Volume, by material and method

Ba2B4Se13 (P21/c)
- calculated, HSE06: 25.74 Å³/atom
- calculated, r²SCAN: 25.47 Å³/atom
- lab: 24.36 Å³/atom (diffraction)

Na6PbO5 (I4mm)
- calculated, MACE-MPA-0 (machine-learned potential): 14.34 Å³/atom
- calculated, r²SCAN: 13.68 Å³/atom
- calculated, HSE06: 13.69 Å³/atom
- calculated, WC: 14.07 Å³/atom
- calculated, PET-OMAD-S+D3(BJ) (machine-learned potential): 13.39 Å³/atom
- calculated, GGA-PBE: 14.31 Å³/atom
- lab: 13.72 Å³/atom (diffraction)

PrPdSn (Pnma)
- calculated, GGA-PBE: 24.2 Å³/atom
- calculated, r²SCAN: 23.9 Å³/atom
- lab: 23.26 Å³/atom (diffraction)

COSCl2 (P21/c)
- calculated, rVV10: 20.94 Å³/atom
- calculated, HSE06+D3(BJ): 22 Å³/atom
- calculated, r²SCAN+D3(BJ): 21.36 Å³/atom
- calculated, r²SCAN+D4: 21.54 Å³/atom
- calculated, r²SCAN+rVV10: 20.81 Å³/atom
- calculated, vdW-DF2: 21.84 Å³/atom
- lab: 22.16 Å³/atom (130 K, diffraction)

CeB2O4Cl (P-1)
- calculated, r²SCAN+U: 13.36 Å³/atom
- calculated, HSE06+D3: 13.05 Å³/atom
- lab: 13.26 Å³/atom (diffraction)

NaPbB5O9 (P21/c)
- calculated, r²SCAN: 11.07 Å³/atom
- lab: 11.02 Å³/atom (296 K, diffraction)

Cs4Ge(P2Se6)2 (Pca21)
- calculated, optB88-vdW: 32.02 Å³/atom
- calculated, rVV10: 31.96 Å³/atom
- calculated, LDA: 29.11 Å³/atom
- calculated, HSEsol: 32.86 Å³/atom
- calculated, r²SCAN-L: 33.52 Å³/atom
- calculated, r²SCAN0: 34.16 Å³/atom
- calculated, r²SCAN: 33.97 Å³/atom
- calculated, r²SCAN+D4: 32.63 Å³/atom
- lab: 32.01 Å³/atom (293 K, diffraction)

C8H6S2 (P21/c)
- calculated, r²SCAN+rVV10: 11.36 Å³/atom
- calculated, r²SCAN+D3(BJ): 11.43 Å³/atom
- calculated, r²SCAN+D3(BJ)-ATM: 11.57 Å³/atom
- calculated, r²SCAN+D4: 11.55 Å³/atom
- calculated, PET-OMat-S+D3(BJ) (machine-learned potential): 11.63 Å³/atom
- calculated, HSE06+D3(BJ): 11.5 Å³/atom
- calculated, rVV10: 11.42 Å³/atom
- calculated, HSE06+D3: 11.98 Å³/atom
- lab: 11.96 Å³/atom (173 K, diffraction)
- lab: 11.00 Å³/atom (100 K, diffraction)
- lab: 11.85 Å³/atom (173 K, diffraction)